{"formula": "C40 CrSi2", "sg": "P6222", "experiment": "band gap 0.35 eV", "xc": "LDA", "calculated widest gap near the Fermi level [eV]": 0.308, "calculated gap between filled and empty levels [eV]": 0.308}
{"formula": "Nb5Te", "sg": "Cmmm", "xc": "PET-OMat-S (machine-learned potential)", "volume [Å³/atom]": 18.7}
{"formula": "La2PtCuGe4", "sg": "Amm2", "case": "(010) surface, d_slab = 6.5 Å", "xc": "r2SCAN", "surface energy [J/m2]": 1.22}
{"formula": "SnPt3S4Se4", "sg": "Cm", "case": "neutral Pt vacancy (next to 3 S and 3 Se), 36-atom cell, from the pure elements", "xc": "PET-MAD-S 1.6+D3(BJ) (machine-learned potential)", "remark": "doubtful: the cell, or its vacuum, may be too small for this result", "formation energy [eV]": 3.50}
{"formula": "La6SnP2Se3", "sg": "P-1", "case": "S substituting for Se (site 1 of 2), 1 in 9", "xc": "HISS", "density of states within about 0.4 eV of the Fermi level [states/eV per atom]": 0.284}
{"formula": "CaTi2WO8", "sg": "C2/m", "case": "(100) surface, d_slab = 10.5 Å", "xc": "HSEsol+SOC", "calculated smallest direct gap [eV]": 3.321}
{"formula": "LiLa2FeO6", "sg": "R-3", "case": "Sc(Fe) center, 1-in-4 replacement", "xc": "PBEsol", "remark": "not the ground state", "calculated widest gap near the Fermi level [eV]": 0.590, "calculated gap between filled and empty levels [eV]": 0.000}
{"formula": "Cd2SnS2Se", "sg": "P3m1", "case": "(11-20) surface, d_slab = 5.9 Å", "xc": "WC", "work function [eV]": 4.48}
{"formula": "MgSc3Ir2", "sg": "P4/mmm", "xc": "r2SCAN+SOC", "remark": "doubtful: it includes the strain energy of another functional's geometry", "formation energy [eV/atom]": -0.79}
{"formula": "CaPt2Ga2", "sg": "I4/mmm", "xc": "r2SCAN", "formation energy [eV/atom]": -0.90}
{"formula": "MgCu2O4", "sg": "Imma", "case": "N(O) center (next to 2 Cu and 2 Mg), 12.5% N substitution", "xc": "LDA", "density of states within about 0.4 eV of the Fermi level [states/eV per atom]": 0.775, "net spin moment of the cell [μB]": 0.000, "largest spin moment on one atom [μB]": 0.001}
{"formula": "NiAs-type palladium monotelluride", "case": "Bi(Pd) center, 12.5% Bi substitution", "xc": "SCAN", "density of states within about 0.4 eV of the Fermi level [states/eV per atom]": 0.527}
{"formula": "MgSiO3 post-perovskite", "sg": "Cmcm", "case": "Cr substituting for Si, 25% Cr", "xc": "PBEsol+U", "net spin moment of the cell [μB]": 2, "largest spin moment on one atom [μB]": 2.141}
{"formula": "dysprosium aluminate", "sg": "Pnma", "case": "(001) surface, d_slab = 10.3 Å", "xc": "HSE06", "remark": "doubtful", "ionization potential [eV]": 7.14}
{"formula": "Ni2BiS", "sg": "Pmma", "xc": "LDA", "density of states within about 0.2 eV of the Fermi level [states/eV per atom]": 0.587}
{"formula": "ZrNbSe4", "sg": "P2/m", "case": "2D slab, 1L", "xc": "HSE06+D3(BJ)", "density of states within about 0.2 eV of the Fermi level [states/eV per atom]": 0.351}
{"formula": "WSnS3Se", "sg": "Imm2", "case": "(110) surface, 10.2 Å film", "xc": "PBEsol", "work function [eV]": 5.41}
{"formula": "CsTiTe2", "sg": "C2/c", "xc": "HSE06", "calculated band gap [eV]": 1.90}
{"formula": "TaNi4Al5", "sg": "P4/mmm", "case": "(110) surface, d_slab = 8.0 Å", "xc": "r2SCAN", "mean distance to the nearest neighbour [Å]": 2.459, "distance between the film's outermost nuclei [Å]": 6.205, "shortest distance between two atoms [Å]": 2.379}
{"formula": "InGaB2As4", "sg": "P1", "case": "(010) surface, 7.4 Å film", "xc": "LDA", "electron affinity [eV]": 4.62}
{"formula": "Ru3AuAl4", "sg": "Pmmm", "case": "Ge substituting for Al (next to 6 Al and 8 Ru), 1 in 16", "xc": "r2SCAN", "density of states within about 0.4 eV of the Fermi level [states/eV per atom]": 0.189}
{"formula": "ditantalum silicide", "sg": "I4/mcm", "case": "Cd(Si) center, 1-in-8 replacement", "xc": "r2SCAN+SOC", "density of states within about 0.4 eV of the Fermi level [states/eV per atom]": 0.519}
{"formula": "KAuC2", "sg": "P4/mmm", "xc": "optB88-vdW", "remark": "doubtful: it includes the strain energy of another functional's geometry", "formation energy [eV/atom]": 0.07}
{"formula": "Y3ZnGa2", "sg": "P4/mmm", "xc": "TM", "calculated band gap [eV]": 0.00}